## LiRuGa2, (110) film, about 11 Å thick
DFT (PBEsol) results
E_vac − EF: 4.3 eV

## triclinic PbP6 (lead phosphide) in P-1
SevenNet-0 (machine-learned potential) results
average volume per atom: 22 A^3/atom

## corundum vanadium(III) oxide
DFT (PBEsol) results
unit-cell parameter a: 4.775 Å
cell length c: 14.23 Å
measured: a = 4.952, c = 14.002 Å (diffraction at ambient pressure)

## TaNbRu5Co in Immm, Zr substituting for Nb, 1 in 4
RPBE results
average DOS within approximately ±0.4 eV of the Fermi level: 1.155 states/eV per atom